crystal; symmetry; system; functional; calculated band gap [eV]; experimental value
NaInI2; R-3m; -; DD-r²SCANH with spin-orbit coupling; 3.24; -
hexagonal lanthanum chloride; -; -; hybrid DFT (HSE06); 5.78; band gap 7.0 eV
HfNiBe; P-6m2; -; DFT (LDA); 0.00; -
rhombohedral ZrAl3ZnN5; R3m, no. 160; -; hybrid DFT (HSE06); 2.46; -
tetragonal lithium scandate; I41/amd, no. 141; -; DD-r²SCANH; 6.95; -
Cs2AgSbCl6 double perovskite; Fm-3m; -; DD-RSH-CAM with spin-orbit coupling; 3.16; -
rhombohedral Li2HF; R-3m, no. 166; -; hybrid DFT (HSE06); 6.10; -
LaC6; R-3m; -; DFT (r2SCAN); 0.00; -
monoclinic strontium aluminate; P21, no. 4; start: r²SCAN; GW (G₀W₀@r²SCAN); 7.32; optical gap 6.5 eV (onset of fundamental absorption in VUV spectra)
tetragonal Ga3CuAs2Se2; P-4m2, no. 115; -; hybrid DFT (HSE06); 0.94; -
tetragonal ZnCaPF; P4/nmm, no. 129; -; DD-RSH-CAM with spin-orbit coupling; 2.55; -
Sc2ZrO5; Cmcm; -; GW (G₀W₀@r²SCAN); 6.97; -